When the (11-20) surface of LaCu2InO4 (space group P-3m1) (5.4 Å film) is calculated with HSE12s+SOC, the computed electronic band gap is 1.83 eV. We ran HSE12 on the (101) face of tetragonal BaCo2B2 (space group I4/mmm) (13.7-Å-thick slab) and found that its computed electronic band gap is 0.00 eV. When the (101) face of tetragonal CuAl5 (space group P4/mmm) (5.4-Å-thick slab) is calculated with DFT-HSE06, the computed electronic band gap is 0.00 eV. When the (110) face of tetragonal Fe4Pd4Ni (space group I4/mmm) (11.4-Å-thick slab) is calculated with DFT-HSE06, the computed electronic band gap is 0.00 eV. When tetragonal TaAu5 (space group P4/mmm) is calculated with OFR2, the computed electronic band gap is 0.00 eV. When Au2InBi (space group P-6m2) is calculated with DFT-PBEsol, the computed electronic band gap is 0.00 eV. When monoclinic RbLiCdS2 (space group C2/m) is calculated with DFT-HSE06, the computed electronic band gap is 2.92 eV. We ran PBEsol+SOC on the (10-10) face of hexagonal UCuGa (space group P63/mmc) (11.9-Å-thick slab) and found that its computed electronic band gap is 0.00 eV. When the (010) face of orthorhombic Ti7Rh (space group Immm) (11.2-Å-thick slab) is calculated with DFT-HSE06, the computed electronic band gap is 0.00 eV. When tetragonal MgY5Sc4 (space group P4/mmm) is calculated with HISS, the computed electronic band gap is 0.00 eV. We ran DFT-HSE06 on a (001)-oriented film of Fe4Al3 (slab thickness ca. 10 Å, Miller indices {100} in the underlying cubic lattice, In substitution at the outermost Al positions) and found that its computed electronic band gap is 0.00 eV. When monoclinic NaZn2AlSeS3 (space group Cm) is calculated with DFT (LDA), the computed electronic band gap is 2.16 eV. We ran r²SCAN+SOC on tetragonal LaTi2Ga4 (space group I4/mmm) and found that its computed electronic band gap is 0.00 eV. When the (110) face of Heusler MnPd2In (6.7-Å-thick slab) is calculated with DFT-HSE06, the computed electronic band gap is 0.00 eV. We ran DFT-PBEsol on the (11-20) surface of V2PdAgS4 (space group P-3m1) (7.8 Å film) and found that its computed electronic band gap is 0.00 eV. When the (100) face of tetragonal Al3PAs2 (space group I-4m2) (7.9-Å-thick slab) is calculated with HSE12, the computed electronic band gap is 2.07 eV. When the (100) face of tetragonal NbSe4 (space group P4/mcc) (11.8-Å-thick slab) is calculated with mBEEF, the computed electronic band gap is 0.00 eV. We ran TASK on the (10-10) face of hexagonal Sc6MnAs2 (space group P-62m) (18.7-Å-thick slab) and found that its computed electronic band gap is 0.00 eV. In the lab, bulk AsSBr (phase not stated) shows an optical gap of 2.67 eV (absorption edge). When a 2D slab of monoclinic AsSBr (space group P21/m) (number of layers: 2) is calculated with HSE06+D3, the computed electronic band gap is 2.10 eV. We ran HSEsol on the (11-20) face of trigonal Hf2NiCu3Ga2 (space group P3m1) (10.3-Å-thick slab) and found that its computed electronic band gap is 0.00 eV. When monoclinic Cr2Rh5 (space group C2/c) is calculated with r²SCAN+rVV10, the computed electronic band gap is 0.00 eV. When orthorhombic Zn3Se2Te (space group F222) is calculated with DFT-r2SCAN, the computed electronic band gap is 1.62 eV. When tetragonal TaNiGa (space group I4mm) is calculated with DFT-r2SCAN, the computed electronic band gap is 0.00 eV. We ran DFT-HSE06 on the (110) surface of RhAg3Zn4 (space group P4/mmm) (10.8 Å film) and found that its computed electronic band gap is 0.00 eV. Experiment gives bulk TiO2 (anatase, I41/amd) a band gap of 3.2 eV. When the (101) face of anatase (TiO2) (14.0-Å-thick slab) is calculated with DFT-r2SCAN, the computed electronic band gap is 2.77 eV. We ran DFT-r2SCAN on the (10-10) surface of GaAl5 (space group P-3m1) (9.9 Å film) and found that its computed electronic band gap is 0.00 eV. When W2Co3 (space group Fdd2) is calculated with DFT-r2SCAN, the computed electronic band gap is 0.00 eV. We ran DFT-r2SCAN on the (101) surface of Zr2Nb2Pd (space group I4/mmm) (9.8 Å film) and found that its computed electronic band gap is 0.00 eV. When the (100) face of monoclinic K2CaSn2S4 (space group C2/m) (6.5-Å-thick slab) is calculated with TM, the computed electronic band gap is 1.75 eV. When the (10-10) face of hexagonal Hf2ZrMo3N6 (space group P-62m) (4.4-Å-thick slab) is calculated with DFT-PBEsol, the computed electronic band gap is 0.00 eV. When the (001) face of monoclinic BiGaO3 (space group P21/c) (7.5-Å-thick slab) is calculated with DFT-HSE06, the computed electronic band gap is 4.39 eV. When tetragonal LiSrBi (space group P4/nmm) is calculated with DFT-HSE06, the computed electronic band gap is 1.18 eV.